Cd₂MnI₆ (#162) / HISS / calculated energy gap: 3.5 eV
SrCaAu₂P₂ (#44) / PET-OMat-S (machine-learned potential) / transverse elastic wave velocity in the polycrystal: 2.127 km/s / Θ_D (elastic): 250.3 K
AlInGa2Sb3As (Cm) / r2SCAN meta-GGA (remark: doubtful) / effective mass of electrons: 0.13 m₀
tetraarsenic pentasulfide (#4), same cell size and shape as P₄S₅ / PET-OMAD-S+D3(BJ) (machine-learned potential) (remark: without LO-TO splitting) / maximum zone-center phonon frequency (no LO-TO splitting): 389 1/cm
cubic BAs (F-43m) / HSE06 hybrid DFT / volume per atom: 14 A^3/atom [experimental value: volume = 13.63 Å³/atom (diffraction)]
Li₂Zn₃Al (#166) / N12 / N(E) within ~0.2 eV of E_F: 0.275 states/eV per atom
BeCd₃Se₂Te₂ (#42) / MACE-MPA-0 (machine-learned potential) / transverse elastic wave velocity in the polycrystal: 1.762 km/s / Θ_D (elastic): 190.9 K
Cs₃At₂IBr₃Cl₃ (#8) / r2SCAN+D3(BJ)-ATM / mean clamped-ion dielectric constant: 3.376 / mean long-wavelength refractive index: 1.837
Pt₂CuAl (#139) / DFT (PBEsol) / incompressibility: 222 GPa
zinc diphosphide (#164), same cell size and shape as HgP₂ / DFT-LDA (remark: doubtful: it relaxed to a cell whose proportions differ from the given one's by over 8%) / softest optical mode frequency at q = 0 (negative if unstable): -68.78 1/cm
MgZrIrCu (#216) / AM05 / N(E) within ~0.2 eV of E_F: 0.673 states/eV per atom / Fermi velocity averaged over the Fermi surface: 4.096 10⁵ m/s
germanium disulfide (#122), P = 2 GPa / PET-OMat-S (machine-learned potential) / volume per atom: 23 A^3/atom [experimental value: GeS2 (I-42d) at ambient pressure: volume = 22.88 Å³/atom (diffraction)]
Ga₃AlBP₅ (#160) / vdW-DF3-opt1 (remark: doubtful: it includes the strain energy of another functional's geometry) / formation energy: -0.3 eV per atom
La₃FeBi (#160) / vdW-DF3-opt1 / N(E) within ~0.2 eV of E_F: 0.867 states/eV per atom
TiNb2V2N5 (P3m1) / r2SCAN+SOC / volume per atom: 10 A^3/atom
LaBiFe₂O₆ (#155) / r2SCAN meta-GGA (remark: doubtful: the cell and its end members may not have kept one structure) / E_mix (ref. LaFeO₃ and BiFeO₃, both R-3c): -1.516 meV per atom